Calculated properties

[HSE06] Ag2HgSiSeS3 (Cm): computed lowest direct bandgap = 1.52 eV
[HSE06] monoclinic tungsten(VI) oxide (WO3) (Cc): computed lowest direct bandgap = 4.56 eV; vs measured: WO3 (P21/c): smallest direct gap 3.5 eV (direct optical gap, photoelectrochemical)
[HSE06] BiO(NO3) (Ibca): computed lowest direct bandgap = 4.03 eV, computed band gap in the presence of spin-orbit coupling = 3.41 eV
[HSE06] GeS (R-3m): computed lowest direct bandgap = 0.81 eV, computed band gap in the presence of spin-orbit coupling = 0.48 eV; vs measured: GeS (Pnma): smallest direct gap 1.59 eV (single crystal, 295 K, photoreflectance), band gap 1.59 eV (single crystal, room-temperature absorption)
[HSE06] BeAl6As4Se4 (F-43m): computed lowest direct bandgap = 2.42 eV
[HSE06] orthorhombic tin(II) telluride (SnTe) (Ama2): computed lowest direct bandgap = 1.07 eV, computed band gap in the presence of spin-orbit coupling = 0.16 eV; vs measured: SnTe (Fm-3m): band gap 0.3 eV (0 K); SnTe (rock salt, Fm-3m): band gap 0.18 eV
[HSE06] GaAl2N3 (I-4m2): computed lowest direct bandgap = 4.56 eV; vs measured: GaAl2N3 (alloy, P63mc): band gap 4.87 eV (film, optical transmittance and reflectance)
[HSE06] hexagonal Zn3ScN3 (P6_3/mmc): computed lowest direct bandgap = 1.90 eV
[HSE06] orthorhombic silicon diarsenide: computed lowest direct bandgap = 1.82 eV, computed band gap in the presence of spin-orbit coupling = 1.73 eV
[HSE06] orthorhombic ZnInAsTe (Pmn2_1): computed lowest direct bandgap = 1.24 eV
[HSE06] orthorhombic BaGa2Se4 (Cccm): computed lowest direct bandgap = 2.97 eV, computed band gap in the presence of spin-orbit coupling = 2.71 eV, density ρ = 4.75 g/cm³, signed distance to the hull of all other phases (positive above) = -43 meV per atom; vs measured: density 4.78 g/cm³ (SrAl2Se4 type, directly measured density)
[HSE06] corundum-type Mg4Ta2O9: computed lowest direct bandgap = 6.03 eV, density ρ = 6.20 g/cm³, signed distance to the hull of all other phases (positive above) = -28 meV per atom
[HSE06] rhombohedral ordered Sn1.25Ge0.75O3 (R-3): computed lowest direct bandgap = 3.82 eV, computed band gap in the presence of spin-orbit coupling = 3.36 eV
[LAK] LaBiO3 (C2/m): computed lowest direct bandgap = 2.56 eV
[HSE06] monoclinic Cs2InGaSe4 (C2): computed lowest direct bandgap = 3.25 eV, computed band gap in the presence of spin-orbit coupling = 3.13 eV
[HSE06] monoclinic Li15GdCO7 (Cm): computed lowest direct bandgap = 2.85 eV